DFT results

GGA-PBEsol gives MnB4 [Pnnm] a D(E) averaged from about 0.4 eV below to about 0.4 eV above E_F of 0.220 states/eV per atom, a near-E_F spin polarization of 0.52 %, an isotropic shear modulus μ (Hill approximation) of 251.1 GPa, a Young's modulus (Voigt–Reuss–Hill average) of 583.2 GPa, a highest spin moment of any atom of 0.537 μ_B and a VRH Poisson's ratio of 0.161.

HSE gives neutral Va_{P} in Nb₄ZnC₂P [P-6m2] (periodic cell with 32 atoms) a D(E) averaged from about 0.4 eV below to about 0.4 eV above E_F of 0.297 states/eV per atom.

optB88-vdW predicts that Pb substituting for Zr (14-fold site) in Zr3AlN [Cmcm] (5.56% Pb) has a D(E) averaged from about 0.4 eV below to about 0.4 eV above E_F of 0.619 states/eV per atom.

r2SCAN+SOC gives Ta [Im-3m] a D(E) averaged from about 0.4 eV below to about 0.4 eV above E_F of 1.297 states/eV per atom.

GGA-PBEsol predicts that Cs₂TcFCl₅ [I4mm] (remark: doubtful: the average over energy may be far from the value at the Fermi level itself, and can even change the other way) has a D(E) averaged from about 0.4 eV below to about 0.4 eV above E_F of 0.896 states/eV per atom.

GGA-PBEsol predicts that neutral Va_{Sr} (14-fold site) in Sr₃Mg₄Au₄ [Immm] (periodic cell with 33 atoms) has a D(E) averaged from about 0.4 eV below to about 0.4 eV above E_F of 0.459 states/eV per atom.

HSE gives Si_{In} (site 8 of 8) in Mg₂In₄Ga [P1] (1-in-16 replacement) a D(E) averaged from about 0.4 eV below to about 0.4 eV above E_F of 0.366 states/eV per atom.

rev-vdW-DF2 gives Cd_{Si} in Hf₂Si [I4/mcm] (x_Cd = 12.5%) a D(E) averaged from about 0.4 eV below to about 0.4 eV above E_F of 0.561 states/eV per atom.

HSEsol predicts that neutral Va_{Ti} (12-fold site) in Ti₆Ga₂C [P4/mmm] (periodic cell with 36 atoms) has a D(E) averaged from about 0.4 eV below to about 0.4 eV above E_F of 0.632 states/eV per atom.

GGA-PBEsol predicts that Ba₃Nb₂TiO₉ [P-3m1] has a D(E) averaged from about 0.4 eV below to about 0.4 eV above E_F of 0.235 states/eV per atom.

HSE12s predicts that Mn_{Ni} (site 3 of 4) in Ni₄In₃Bi₃ [Pm] (x_Mn = 25%) has a D(E) averaged from about 0.4 eV below to about 0.4 eV above E_F of 0.366 states/eV per atom, a near-E_F spin polarization of -2.30 %, a net μ_spin per cell of 6.188 μ_B and a highest spin moment of any atom of 4.543 μ_B.

r²SCAN predicts that Ag_{Si} in α-Pt₂Si (1-in-8 replacement) has a D(E) averaged from about 0.4 eV below to about 0.4 eV above E_F of 0.264 states/eV per atom.

GAM predicts that neutral Va_{Hf} in Hf₃Ni₄Si₂ [P31m] (periodic cell with 27 atoms) has a D(E) averaged from about 0.4 eV below to about 0.4 eV above E_F of 0.753 states/eV per atom.

r²SCAN gives Y₂Ag [P-62m] a D(E) averaged from about 0.4 eV below to about 0.4 eV above E_F of 0.796 states/eV per atom.

PBEsol+U predicts that Se_{O} (site 1 of 3) in gamma-Ti₃O₅ (1-in-20 replacement) (remark: doubtful: the average over energy may be far from the value at the Fermi level itself, and can even change the other way) has a D(E) averaged from about 0.4 eV below to about 0.4 eV above E_F of 0.450 states/eV per atom.

mBEEF predicts that Au₄In₃Sn₃Sb₂ [Cm] has a D(E) averaged from about 0.4 eV below to about 0.4 eV above E_F of 0.379 states/eV per atom.

r²SCAN gives a neutral Co vacancy (next to 5 Co and 7 Ni) in CoNi [Pmmn] (24-atom cell) a D(E) averaged from about 0.4 eV below to about 0.4 eV above E_F of 0.873 states/eV per atom, a near-E_F spin polarization of -69.15 %, a net μ_spin per cell of 28.57 μ_B and a highest spin moment of any atom of 1.989 μ_B.

GGA-PBEsol predicts that Zn_{Ga} in Y₂Ir₃Ga [R-3m] (1-in-4 replacement) has a D(E) averaged from about 0.4 eV below to about 0.4 eV above E_F of 0.662 states/eV per atom.

optB88-vdW predicts that Ta_{Nb} in NbTe₅ [Cmcm] (1-in-6 replacement) (remark: doubtful: the cells may differ in a second way, such as a distortion that only some of them made, so their differences needn't come from the stated change) has a D(E) averaged from about 0.4 eV below to about 0.4 eV above E_F of 0.437 states/eV per atom.

LDA gives CuPd₅AuSn [Amm2] a D(E) averaged from about 0.4 eV below to about 0.4 eV above E_F of 0.508 states/eV per atom.

OFR2 predicts that B_{C} in Mo₂AlC [R3m] (x_B = 14.3%) has a D(E) averaged from about 0.4 eV below to about 0.4 eV above E_F of 0.560 states/eV per atom.

r²SCAN predicts that neutral Va_{Mo} (3-fold site) in TaNbMo₂C₃ [R3m] (periodic cell with 28 atoms) has a D(E) averaged from about 0.4 eV below to about 0.4 eV above E_F of 0.376 states/eV per atom.

HSE predicts that a 2D sheet of AgBrCl has a D(E) averaged from about 0.4 eV below to about 0.4 eV above E_F of 0.705 states/eV per atom.

LDA gives CsRbRuCl4Br2 [I-4m2] a D(E) averaged from about 0.4 eV below to about 0.4 eV above E_F of 0.502 states/eV per atom, a near-E_F spin polarization of -60.90 %, a highest spin moment of any atom of 1.348 μ_B and an enthalpy of mixing ΔH_mix from the I4/mmm end members Rb₂RuCl₄Br₂ and Cs₂RuCl₄Br₂ of 2.751 meV per atom.

BEEF-vdW gives LaY₅As₃P₃ [Cm] a D(E) averaged from about 0.4 eV below to about 0.4 eV above E_F of 0.117 states/eV per atom.

r²SCAN gives Al_{Fe} (next to 8 Fe) in Fe₃Ge [Fm-3m] (1-in-24 replacement) a D(E) averaged from about 0.4 eV below to about 0.4 eV above E_F of 0.792 states/eV per atom, a near-E_F spin polarization of -53.62 %, a net μ_spin per cell of 55.14 μ_B and a highest spin moment of any atom of 2.763 μ_B.

LDA gives Sb_{Sn} (next to 1 Ge and 3 Sn) in Sn₃Ge₇Si₂ [P3m1] (1-in-9 replacement) a D(E) averaged from about 0.4 eV below to about 0.4 eV above E_F of 0.222 states/eV per atom.

r2SCAN+SOC predicts that Tl_{Al} in SrRhAl₄Si₂ [P4/mmm] (1-in-16 replacement) has a D(E) averaged from about 0.4 eV below to about 0.4 eV above E_F of 0.228 states/eV per atom.

When MnRu2Sb (Fm-3m) is measured, the ordered moment is 4.4 μB (for Mn, neutron diffraction). PBEsol+SOC predicts that Heusler MnRu₂Sb has a D(E) averaged from about 0.4 eV below to about 0.4 eV above E_F of 0.579 states/eV per atom, a highest spin moment of any atom of 3.459 μ_B and a magnitude of the largest atomic orbital magnetic moment of 0.035 μ_B.

GGA-PBEsol gives Zr_{Hf} (next to 2 Au, 6 Hf and 5 Zn) in Hf₄AuZn₃ [Pmm2] (1-in-16 replacement) a D(E) averaged from about 0.4 eV below to about 0.4 eV above E_F of 0.880 states/eV per atom.

r2SCAN+D3(BJ)-ATM gives neutral Va_{N} (site 1 of 3) in Zr₇C₂N₅ [P-1] (periodic cell with 28 atoms) a D(E) averaged from about 0.4 eV below to about 0.4 eV above E_F of 0.286 states/eV per atom.

HSE predicts that ScPtNiSn [F-43m] has a D(E) averaged from about 0.4 eV below to about 0.4 eV above E_F of 0.391 states/eV per atom.